{"formula": "GdAl2Si2", "sg": "P-3m1", "measured": "volume = 20.26 Å³/atom (diffraction)", "xc": "DFT-r2SCAN", "cell volume per atom [Å³ per atom]": 20.3}
{"formula": "potassium platinum telluride K2PtTe2", "sg": "Immm", "xc": "DFT-r2SCAN", "cell volume per atom [Å³ per atom]": 32.7}
{"formula": "barium cobalt tantalum oxide BaCo2TaO6", "sg": "P1", "xc": "r2SCAN+U", "cell volume per atom [Å³ per atom]": 14.9}
{"formula": "thallium bismuth iron oxide TlBiFe2O5", "sg": "P4/mmm", "xc": "r2SCAN+rVV10", "cell volume per atom [Å³ per atom]": 13.0}
{"formula": "Ta-Ni-In compound TaNi6In", "sg": "P4/mmm", "xc": "DFT-r2SCAN", "cell volume per atom [Å³ per atom]": 12.3}
{"formula": "iron cobalt germanide FeCo2Ge2", "sg": "P-6m2", "xc": "DFT-r2SCAN", "cell volume per atom [Å³ per atom]": 13.4}
{"formula": "lithium manganese oxide Li2Mn2O3", "sg": "I-4m2", "xc": "DFT-r2SCAN", "cell volume per atom [Å³ per atom]": 10.7}
{"formula": "MnLiSi2O6", "sg": "C2/c", "xc": "r2SCAN+U", "cell volume per atom [Å³ per atom]": 10.3}
{"formula": "barium yttrium oxide BaY3O5", "sg": "Cmcm", "xc": "DFT-PBE", "cell volume per atom [Å³ per atom]": 15.7}
{"formula": "MnNa2TeO6", "sg": "P-31c", "xc": "r2SCAN+U", "cell volume per atom [Å³ per atom]": 11.9}
{"formula": "Lu2ZrWO8", "sg": "I-42m", "xc": "DFT-r2SCAN", "cell volume per atom [Å³ per atom]": 11.8}
{"formula": "Sn4SmSb3Te2", "sg": "R-3m", "xc": "DFT-r2SCAN", "cell volume per atom [Å³ per atom]": 31.5}